Calculated properties

HISS predicts that a two-dimensional structure of strontium iodide SrI2 in R-3m (3 layers) has a CBM depth below vacuum of 2.38 eV.
PET-OMat-S (machine-learned potential) gives the strontium lanthanum selenide SrLa4Se5 in I4/mmm (remark: without LO-TO splitting) a highest phonon wavenumber at q = 0 (without LO–TO splitting) of 175 cm⁻¹.
vdW-DF2 gives a (010) slab of intermetallic TaIr5 in Cmmm (17.4 Å film) a vacuum work function of 5.36 eV.
PBEsol gives the platinum nickel fluoride PtNiF2 in R-3m an electronic density of states near the Fermi level (within about 0.4 eV) of 0.651 states/eV per atom, a spin polarization near E_F of -5.22 % and a largest local spin magnetic moment μ_spin of 1.618 μB.
PBEsol gives a (100) slab of yttrium germanide YGe in Pnma (15.8 Å film) a γ_surf of 1.69 J/m2.
r2SCAN predicts that the cesium rubidium silver sulfide CsRbAg6S4 in C2/m has a heat of formation of -0.53 eV per atom.
HSE06 predicts that a neutral O vacancy in La4Cu2O in I4/mmm (35-atom cell) has an electronic density of states near the Fermi level (within about 0.4 eV) of 0.719 states/eV per atom.
PET-MAD-S 1.6 (machine-learned potential) predicts that a (11-20) slab of scandium gold silicide ScAuSi in P-6m2 (6.3 Å film) has a γ_surf of 1.50 J/m2.
r2SCAN gives Hf3Rh4In in C2/m a ρ_calc of 12.90 g/cm3, an average nearest-neighbor distance ⟨d_NN⟩ of 2.722 Å and an average distance d_avg from Hf to the 8 nearest atoms of 2.794 Å.
PBEsol predicts that a (100) slab of nickel germanide Ni3Ge in I4/mmm (5.4 Å film) has a vacuum work function of 4.88 eV.
PET-OMAD-S (machine-learned potential) predicts that the palladium gold tin antimonide Pd3AuSn2Sb6 in R-3 has a lowest optical phonon frequency at Γ (imaginary shown as negative) of 48.13 cm⁻¹.
WC gives a (110) slab of intermetallic TiPdNiSn in F-43m (11.0 Å film) a calculated electronic band gap of 0.00 eV.
MACE-MPA-0 (machine-learned potential) predicts that Zr substituting for Mo (site 1 of 2) in MoN in P31c (1 in 16) has a substitution energy of -1.25 eV.
vdW-DF3-opt1 gives ZrTa2NbN4 in P-6m2 a calculated electronic band gap of 0.00 eV.
HSE06 predicts that bromine on the sulfur site (site 3 of 5) in Mg4Zn4S5Te3 in P3m1 (1 in 15) has a calculated energy gap between occupied and unoccupied states of 0.000 eV.
r²SCAN+rVV10 predicts that B2CS in I-42d has a cell volume per atom of 8.8 Å3/atom.
r2SCAN gives Rh4BiP3S4 in R3 a heat of formation of -0.67 eV per atom.
PBEsol+SOC gives a (101) slab of Tl2MnCl2Br4 in I4/mmm (5.7 Å film) (remark: doubtful: it includes the strain energy of another functional's geometry) a γ_surf of 0.05 J/m2.
r2SCAN predicts that the neutral carbon interstitial in intermetallic IrCu7 in Fm-3m (32-atom cell) has a largest displacement of a host atom of 0.123 Å.
rVV10 gives a two-dimensional structure of NbMoS3Se in Pm (2 layers) a cleavage energy of 0.52 J/m2.
r²SCAN+rVV10+SOC gives Zn8S5Te3 in Cm a heat of formation of -0.77 eV per atom.
r2SCAN gives a (001) slab of intermetallic Sr3AgIn in Cmcm (8.5 Å film) an average nearest-neighbor distance ⟨d_NN⟩ of 3.353 Å, a slab thickness d between the centres of the outermost atoms of 5.758 Å and a minimum distance between any two atoms of 3.171 Å.
BEEF-vdW gives a (100) slab of hafnium silicide Hf3Si2 in P4/mbm (10.5 Å film) an electronic density of states near the Fermi level (within about 0.2 eV) of 0.876 states/eV per atom.
r2SCAN predicts that Cu5AuAg2In6Sn2 in Fmm2 (remark: doubtful) has an electronic density of states near the Fermi level (within about 0.4 eV) of 0.297 states/eV per atom.
PET-OMAD-S (machine-learned potential) predicts that the neutral zinc self-interstitial in Cd2Zn3S2Te3 in R3m (30-atom cell, from the pure elements) has a formation enthalpy of 1.06 eV.
r²SCAN+D3(BJ) predicts that arsenic on the nitrogen site in pyrite-type GeN2 (1 in 16) (remark: doubtful: it includes the strain energy of another functional's geometry) has a substitution energy of 4.59 eV.
WC gives a (001) slab of intermetallic YZr5Zn6 in Immm (21.2 Å film) an electronic density of states near the Fermi level (within about 0.2 eV) of 0.791 states/eV per atom.
HISS+SOC predicts that a (010) slab of cesium silver niobium sulfide Cs2AgNbS4 in Fddd (17.6 Å film) has a CBM depth below vacuum of 2.62 eV.
LDA predicts that indium on the boron site (site 1 of 2) in huntite-type YAl3B4O12 (1 in 8) has a calculated largest energy gap near the Fermi level of 4.367 eV and a calculated energy gap between occupied and unoccupied states of 4.367 eV. Experiment gives undoped YAl3B4O12 (R32) an optical gap of 7.29 eV (vacuum-ultraviolet transmission cutoff).
rev-vdW-DF2 predicts that lithium on the palladium site (11-fold site) in palladium germanide Pd2Ge in P31m (1 in 18) has an electronic density of states near the Fermi level (within about 0.4 eV) of 0.208 states/eV per atom.
r2SCAN gives the (010) surface of Y5TiN6 in C2/m (5.0 Å film) an electronic density of states near the Fermi level (within about 0.2 eV) of 0.269 states/eV per atom.
HSEsol predicts that FeGeOSe in Pca2_1 (remark: not the ground state; doubtful) has a m_e* of 1.72 m0.